## intermetallic Co2AuIn (No. 123)
LDA (VWN) results
magnetic moment: 0.48 μB per atom

## Cd3HgTe4 (R3m)
GW (G₀W₀@HSE06) results
theoretical band gap: 1.05 eV
measured: Cd0.75Hg0.25Te (alloy, F-43m): optical gap 1.03 eV (film, electrodeposited, annealed at 300 C, optical absorption)

## NiAs-type NbS, +2% uniaxial strain along [1-100]
r2SCAN+SOC results
density of states within about 0.2 eV of the Fermi level: 0.640 states/eV per atom
mean Fermi velocity: 5.372 10⁵ m/s
energy relative to the unstrained cell: 3.101 meV/atom
uniaxial stress, positive in tension: 3.455 GPa

## intermetallic Li3LaBi2 (No. 164)
LC-ωPBE results
volume: 23.7 Å³ per atom
measured: volume 24.06 Å³/atom (200 K, diffraction)

## copper aluminum gallium sulfide (Cu4AlGaS6) (No. 8), -1.2% biaxial strain in the (001) plane
r2SCAN results
lattice constant a: 6.389 Å
lattice constant b: 11.03 Å
lattice constant c: 6.510 Å
density: 4.203 g/cm³
mean distance to the nearest neighbour: 2.249 Å
shortest distance from Al to its first shell of neighbours: 2.239 Å

## InGa2BAs4 (No. 8)
r2SCAN results
formation energy: -0.19 eV per atom

## Au8SF6 (No. 148)
r2SCAN+D4 results
formation energy: -0.53 eV per atom

## intermetallic TaW6 (No. 166)
GFN1-xTB (tight binding) results
volume: 16.6 Å³ per atom

## intermetallic Ru5Ni (No. 187), at 5 GPa
r2SCAN+rVV10 results
theoretical band gap: 0.00 eV

## Hf2S (P63/mmc), -1.2% uniaxial strain along [11-20]
LDA results
remark: doubtful
density of states within about 0.2 eV of the Fermi level: 0.476 states/eV per atom

## Mn3Si (Pm-3m)
PBEsol results
magnetic moment: 1.20 μB per atom

## intermetallic Zn4AuCu (No. 123), on the lattice of Pd4AuCu
HSE06 results
density of states within about 0.2 eV of the Fermi level: 0.210 states/eV per atom

## TiPtS2Se2 (P-3m1), at 6 GPa
GFN1-xTB (tight binding) results
remark: doubtful: it relaxed to a cell whose proportions differ from the given one's by over 8%; without LO-TO splitting
highest zone-center phonon: 328 cm⁻¹

## NaAsTe2 (No. 160)
HSE06 results
theoretical smallest direct gap: 1.605 eV

## zirconium vanadium arsenide (ZrVAs) (No. 139)
r2SCAN results
formation energy: -0.98 eV per atom

## In2Ga3BP6 (Pmm2)
HSE06 results
electron effective mass: 0.38 electron masses